{"formula": "Li4Tl(CN2)2(NH2)", "sg": "#35", "xc": "HSE06 with spin-orbit coupling", "share of the conduction edge's spins on one axis in HSE06 [%]": 65, "spin splitting at the conduction edge in HSE06 [meV]": 0.000, "band gap with spin-orbit coupling in HSE06 [eV]": 3.04, "share of the valence edge's spins on one axis in HSE06 [%]": 93, "spin splitting at the valence edge in HSE06 [meV]": 14, "linear coefficient of the valence edge's spin splitting in HSE06 [eV Å]": 0.17}
{"formula": "LaBi2Te4I", "sg": "#160", "xc": "HSE06 with spin-orbit coupling", "share of the conduction edge's spins on one axis in HSE06 [%]": 50, "spin splitting at the conduction edge in HSE06 [meV]": 333, "band gap with spin-orbit coupling in HSE06 [eV]": 0.17, "share of the valence edge's spins on one axis in HSE06 [%]": 50, "spin splitting at the valence edge in HSE06 [meV]": 199, "linear coefficient of the valence edge's spin splitting in HSE06 [eV Å]": 2.12}
{"formula": "HgAlSbTe", "sg": "#25", "xc": "HSE06 with spin-orbit coupling", "share of the conduction edge's spins on one axis in HSE06 [%]": 89, "spin splitting at the conduction edge in HSE06 [meV]": 8, "band gap with spin-orbit coupling in HSE06 [eV]": 0.38, "share of the valence edge's spins on one axis in HSE06 [%]": 91, "spin splitting at the valence edge in HSE06 [meV]": 12, "linear coefficient of the valence edge's spin splitting in HSE06 [eV Å]": 1.25}
{"formula": "PbYBiZrO6", "sg": "#1", "xc": "HSE06 with spin-orbit coupling", "share of the conduction edge's spins on one axis in HSE06 [%]": 58, "spin splitting at the conduction edge in HSE06 [meV]": 7, "band gap with spin-orbit coupling in HSE06 [eV]": 2.92, "spin splitting at the valence edge in HSE06 [meV]": 23, "linear coefficient of the conduction edge's spin splitting in HSE06 [eV Å]": 0.27, "overall share of the conduction edge's spins on one axis in HSE06 [%]": 58}
{"formula": "PbCO3", "sg": "R32", "xc": "HSE06 with spin-orbit coupling", "share of the conduction edge's spins on one axis in HSE06 [%]": 57, "spin splitting at the conduction edge in HSE06 [meV]": 97, "band gap with spin-orbit coupling in HSE06 [eV]": 4.10, "spin splitting at the valence edge in HSE06 [meV]": 12, "linear coefficient of the conduction edge's spin splitting in HSE06 [eV Å]": 0.59, "overall share of the conduction edge's spins on one axis in HSE06 [%]": 56, "experimental value": "PbCO3 (Pnma): band gap 4.4 eV"}
{"formula": "Cs4Ba3Bi(CO3)4SeF3", "sg": "#25", "xc": "HSE06 with spin-orbit coupling", "share of the conduction edge's spins on one axis in HSE06 [%]": 100, "spin splitting at the conduction edge in HSE06 [meV]": 2, "band gap with spin-orbit coupling in HSE06 [eV]": 0.29, "spin splitting at the valence edge in HSE06 [meV]": 0.000, "linear coefficient of the valence edge's spin splitting in HSE06 [eV Å]": 0.75, "linear coefficient of the conduction edge's spin splitting in HSE06 [eV Å]": 1.40}
{"formula": "(NH4)2BiTeF3", "sg": "P3m1", "xc": "HSE06 with spin-orbit coupling", "share of the conduction edge's spins on one axis in HSE06 [%]": 50, "spin splitting at the conduction edge in HSE06 [meV]": 0.000, "band gap with spin-orbit coupling in HSE06 [eV]": 1.29, "spin splitting at the valence edge in HSE06 [meV]": 0.000, "split-off energy of the valence edge in HSE06 [eV]": 1.431, "linear coefficient of the valence edge's spin splitting in HSE06 [eV Å]": 0.00}
{"formula": "hexagonal HgO", "sg": "P3121", "xc": "HSE06 with spin-orbit coupling", "share of the conduction edge's spins on one axis in HSE06 [%]": 74, "spin splitting at the conduction edge in HSE06 [meV]": 12, "band gap with spin-orbit coupling in HSE06 [eV]": 2.53, "spin splitting at the valence edge in HSE06 [meV]": 64, "linear coefficient of the conduction edge's spin splitting in HSE06 [eV Å]": 0.23, "overall share of the conduction edge's spins on one axis in HSE06 [%]": 74, "experimental value": "HgO (Pnma): band gap 2.2 eV (at an unstated temperature)"}
{"formula": "FrPbF3", "sg": "#160", "xc": "HSE06 with spin-orbit coupling", "share of the conduction edge's spins on one axis in HSE06 [%]": 50, "spin splitting at the conduction edge in HSE06 [meV]": 271, "band gap with spin-orbit coupling in HSE06 [eV]": 3.23, "share of the valence edge's spins on one axis in HSE06 [%]": 50, "spin splitting at the valence edge in HSE06 [meV]": 31, "linear coefficient of the valence edge's spin splitting in HSE06 [eV Å]": 0.49}
{"formula": "BiAsTe2S", "sg": "R3m", "xc": "HSE06 with spin-orbit coupling", "share of the conduction edge's spins on one axis in HSE06 [%]": 50, "spin splitting at the conduction edge in HSE06 [meV]": 121, "band gap with spin-orbit coupling in HSE06 [eV]": 0.11, "share of the valence edge's spins on one axis in HSE06 [%]": 50, "spin splitting at the valence edge in HSE06 [meV]": 135, "linear coefficient of the valence edge's spin splitting in HSE06 [eV Å]": 3.23}